- CsHg2ScCl6 [I-4m2]: hybrid DFT (HSE06) calculated smallest direct gap 2.80 eV
- rock-salt RbH [Fm-3m]: hybrid DFT (HSE06) calculated smallest direct gap 3.90 eV [experimental value: optical gap = 4.91 eV (at an unstated temperature, by optical transmission)]
- Mg2AsBr [#122]: HSE06+D3 calculated smallest direct gap 2.56 eV, mass density 3.11 g/cm^3, formation energy with respect to competing phases 229 meV per atom
- LiClO<sub>2</sub> [C2/m, monoclinic]: hybrid DFT (HSE06) calculated smallest direct gap 4.80 eV
- CuI [P3m1, trigonal]: hybrid DFT (HSE06) calculated smallest direct gap 2.96 eV [experimental value: CuI (F-43m): band gap = 3.1 eV (approximate value)]
- Cs<sub>3</sub>LiAg<sub>2</sub>Te<sub>3</sub> [P3m1, trigonal]: r2SCAN+rVV10 calculated smallest direct gap 1.12 eV
- Ga<sub>2</sub>BO<sub>3</sub>(BO<sub>3</sub>) [P1, triclinic]: DFT (r2SCAN) calculated smallest direct gap 4.48 eV
- enargite Cu<sub>3</sub>AsS<sub>4</sub>: hybrid DFT (HSE06) calculated smallest direct gap 1.34 eV, mass density 4.41 g/cm^3, formation energy with respect to competing phases -37 meV per atom [experimental value: smallest direct gap = 1.44 eV (optical and photocurrent spectra), density = 4.45 g/cm³ (enargite, specific gravity)]
- Na<sub>3</sub>Al<sub>2</sub>O<sub>4</sub>F [R-3m, rhombohedral]: DFT (r2SCAN) calculated smallest direct gap 5.79 eV
- Rb<sub>2</sub>NiP<sub>2</sub> [Cmcm, orthorhombic]: hybrid DFT (HSE06) calculated smallest direct gap 1.99 eV
- AcScO<sub>3</sub> [Pnma, orthorhombic]: hybrid DFT (HSE06) calculated smallest direct gap 5.78 eV
- CsBeAs [P6<sub>3</sub>/mmc, hexagonal]: hybrid DFT (HSE06) calculated smallest direct gap 1.38 eV
- CuCr<sub>2</sub>O<sub>4</sub> [I4<sub>1</sub>/amd, tetragonal]: hybrid DFT (HSE06) calculated smallest direct gap 2.23 eV, mass density 5.45 g/cm^3 [experimental value: density = 5.4 g/cm³ (tetragonal, 298 K)]
- LiAs<sub>2</sub>O<sub>3</sub>I [P321, trigonal]: hybrid DFT (HSE06) calculated smallest direct gap 3.75 eV
- AlSeCl [Pnma, orthorhombic]: hybrid DFT (HSE06) calculated smallest direct gap 4.74 eV
- NaAuTe [Pmma, orthorhombic]: hybrid DFT (HSE06) calculated smallest direct gap 0.09 eV